At the DFT-PBEsol level, AsCaFZn (space group #129) shows an elastic constant C33 of 91.77 GPa, an elastic constant C44 of 29.41 GPa, a Poisson's ratio (Hill average) of 0.280, a longitudinal speed of sound in a polycrystal of 4.729 km/s, a transverse speed of sound in a polycrystal of 2.613 km/s and an elastic Debye temperature of 337.7 K. According to DFT-PBEsol, MgScZr2 (space group #99) has a density of states within about 0.2 eV of the Fermi level of 1.141 states/eV per atom, a mean Fermi velocity of 2.009 10⁵ m/s, a shear modulus (Hill average) of 30.59 GPa, a Young's modulus (Hill average) of 79.78 GPa, an elastic constant C11 of 117.5 GPa and an elastic constant C12 of 31.36 GPa. According to PBE0, Bi2S2Te (space group #12) (ε_[100] = -0.75%, uniaxial) has a computed smallest direct gap of 2.322 eV. According to DFT-r2SCAN, In2Ga3As5 (space group I-4m2) has a formation energy of -0.41 eV per atom. At the r2SCAN+rVV10 level, As2AuBa2Li (space group #187) ((10-10) biaxial strain, ε = +1%) shows a computed band gap of 0.00 eV. According to DFT-PBEsol, Ag4PdPt (space group #47) has an elastic Debye temperature of 261.3 K. At the DFT-HSE06 level, La4O12Ti3 (space group #148) ((11-20) biaxial strain, ε = -1.2%) shows a computed band gap of 4.47 eV. Experiment gives unstrained La4O12Ti3 (R-3) a band gap of 3.9 eV (powder, diffuse reflectance). At the DFT (LDA) level, Sn2PbC (space group I-42d) shows a bulk modulus of 73 GPa. At the r2SCAN+SOC level, AuTa (space group #11) (in the VAu lattice) shows a mean Fermi velocity of 5.473 10⁵ m/s. According to GFN1-xTB (tight binding), ordered PbS0.25Se0.5Te0.25 (space group #123) ((001) biaxial strain, ε = -1%) has a volume of 25.9 Å³ per atom. At the DFT-PBEsol level, AlAsHf4N2 (space group #187) shows a volume of 15.2 Å³ per atom. According to SevenNet-l3i5 (machine-learned potential), CsNbO3 (space group #160) has a formation energy of -2.23 eV per atom. At the DFT-PBEsol level, Br4Cl2Cs3Rb3 (space group #5) shows a bulk modulus of 14 GPa. At the DFT-r2SCAN level, HgK2Se4Si (space group #121) (ε_[001] = +2.4%, uniaxial) shows a mean transverse strain of -0.422 %. At the SevenNet-0 (machine-learned potential) level, SrRuP (space group P4/nmm) shows an elastic constant C44 of 6.37 GPa, a Poisson's ratio (Hill average) of 0.314, a longitudinal speed of sound in a polycrystal of 3.604 km/s, a transverse speed of sound in a polycrystal of 1.876 km/s and an elastic Debye temperature of 212.9 K. At the DFT-HSE06 level, Al5AsInSb5 (space group #156) (at a pressure of 3 GPa) shows a lattice constant a of 4.288 Å, a lattice constant c of 20.96 Å, a density of 4.645 g/cm³, a mean distance to the nearest neighbour of 2.592 Å, a shortest distance from Al to its first shell of neighbours of 2.423 Å and a longest distance from Al to its first shell of neighbours of 2.629 Å.